HfFe6Ge6 (No. 191), -1.6% biaxial strain in the (10-10) plane
functional: DFT (PBEsol)
c-axis lattice parameter: 7.824 Å
crystallographic density Dx: 9.461 g/cm3
average nearest-neighbor distance: 2.447 Å
shortest Ge–X distance (X in the first shell): 2.412 Å
distance from germanium to the furthest atom in its first coordination sphere: 2.672 Å
strain perpendicular to the (10-10) plane: 1.367 %
experimental value: unstrained HfFe6Ge6 (P6/mmm): a = 5.059, c = 8.046 Å (powder X-ray diffraction)